Within optB88-vdW, molybdenum-site tungsten (site 2 of 4) in ordered MoSe₁.₂₅S₀.₇₅ in Cm (sublattice concentration 1/8) is found to have a theoretical widest DOS gap near the Fermi level E_F of 0.856 eV and a theoretical energy of the lowest unoccupied state relative to the highest occupied state of 0.856 eV.
the (100) ordered GaP₀.₈As₀.₂ surface in Imm2 (slab thickness = 5.9 Å) was studied in DFT-LDA, where its valence band maximum below the vacuum level equals 5.46 eV.
Neutral phosphorus on the gallium site (next to 3 As and 1 P) in Ga₈PAs₆Sb in Pmm2 (vs. pure elements, 32 atoms/cell) was studied in WC (remark: doubtful: it includes the strain energy of another functional's geometry), where its formation energy E_f equals 2.34 eV.
Al substituting for Zn (site 3 of 4) in MgZn2S3 in R3m (1 in 16) was studied in r2SCAN meta-GGA, where its theoretical widest DOS gap near the Fermi level E_F equals 2.702 eV and its theoretical energy of the lowest unoccupied state relative to the highest occupied state equals 0.000 eV.
A sheet of WS2 in P63/mmc (2 layers) was studied in LAK, where its theoretical VBM–CBM gap equals 1.55 eV. Experimentally, WS2 (2H monolayer, P63/mmc) has an optical gap of 2.02 eV (monolayer, film, 80 K, photoluminescence).
SnGeSSe in R3m was studied in PET-OMAD-S (machine-learned potential), where its shear modulus (VRH average) equals 25.29 GPa, its Hill-averaged Young's modulus equals 64.04 GPa, its elastic stiffness c11 equals 90.34 GPa, its elastic stiffness c12 equals 26.41 GPa, its elastic stiffness c13 equals 33.63 GPa and its elastic stiffness c33 equals 53.30 GPa.
GaScAl2O6 in R3 was studied in MACE-MPA-0 (machine-learned potential), where its Debye characteristic temperature from elastic data equals 725.5 K.
Within HSE06@PBE, a freestanding sheet of MoW₂S₆ in Cm (2 layers thick) (remark: doubtful) is found to have an E_vac − E_CBM of 3.66 eV.
A neutral C vacancy in ZnCdC2O6 in R-3 (40-atom cell, from the pure elements) was studied in PBEsol+D3(BJ) (remark: doubtful: it includes the strain energy of another functional's geometry), where its formation energy E_f equals 9.69 eV.
Within DFT (PBE), neutral phosphorus on the gallium site in AlGaPSb in P3m1 (calculated in a cell of 36 atoms) is found to have a theoretical energy of the lowest unoccupied state relative to the highest occupied state of 0.000 eV.
Within DFT (PBEsol), SnGe₂SiO₈ in P1̄ is found to have a formation energy from the elements of -1.94 eV/atom.
Within r2SCAN+rVV10, a freestanding sheet of BiSb₅Se₂Te₇ in Cm (1-layer slab) is found to have an electron effective mass m* of 0.13 m_e.
Within DFT (PBE), the (100) surface of LiNiP in P4/nmm (5.6 Å film) is found to have a mean nearest-neighbour distance of 2.317 angstrom, a distance between the top and bottom atomic planes of the slab of 3.970 angstrom and a shortest interatomic contact of 2.132 angstrom.
Within DFT-LDA, the (100) surface of Co2ZrSi2 in I4/mmm (5.6 Å film) is found to have a vacuum work function of 4.72 eV.
Within DFT-LDA, phosphorus-site germanium in Y₂PCl₃ in P4/mmm (sublattice concentration 1/4) (remark: doubtful) is found to have a N(E) within ~0.4 eV of E_F of 0.202 states/eV per atom.
Within PET-OMAD-S (machine-learned potential), AlGa₃P₂As₂ in Cm is found to have a formation energy from the elements of -0.38 eV/atom.
Sn substituting for Al in ScAlN2 in R-3m (1 in 7) was studied in DFT (PBEsol), where its substitutional energy equals 4.04 eV.
Within PET-MAD-S 1.6 (machine-learned potential), a neutral Au-on-Ag antisite (next to 12 Ag) in AuAg3 in P-6m2 (36-atom cell, Ag-rich) is found to have a formation energy E_f of -0.05 eV.
Within MACE-MPA-0 (machine-learned potential), Ga₅InAl₂As₈ in Cm is found to have a shear modulus (VRH average) of 30.60 GPa, a Hill-averaged Young's modulus of 79.43 GPa, a frequency of the highest optical mode at Γ in the computed cell of 335.8 cm^-1, an alloy formation enthalpy from the Cm parent compounds In₃Ga₅As₈ and Al₃Ga₅As₈ of 3.039 meV/atom, a Voigt-Reuss-Hill Poisson ratio ν_VRH of 0.298 and a H_V (empirical estimate) of 4.620 GPa.
the (001) rubidium fluoride surface in Fm3̄m (slab thickness = 16.4 Å) was studied in RPBE (remark: doubtful: it includes the strain energy of another functional's geometry), where its E_surf equals 0.00 J m-2.
Within DFT (PBE), the (101̄0) FeNi surface in R3̄m (slab thickness = 5.1 Å) is found to have an E_surf of 2.21 J m-2.
Within DFT (PBEsol), the (110) Cu₂Ni₃ surface in I4/mmm (slab thickness = 5.2 Å) is found to have an E_surf of 2.38 J m-2.
Within DFT-LDA, nitrogen-site carbon in AuCa₃N in Pm3̄m (25% C doping) is found to have a N(E) within ~0.4 eV of E_F of 0.554 states/eV per atom.
Within DFT (PBEsol), caesium magnesium fluoride in Pm3̄m is found to have a V/N of 14.5 A^3/atom.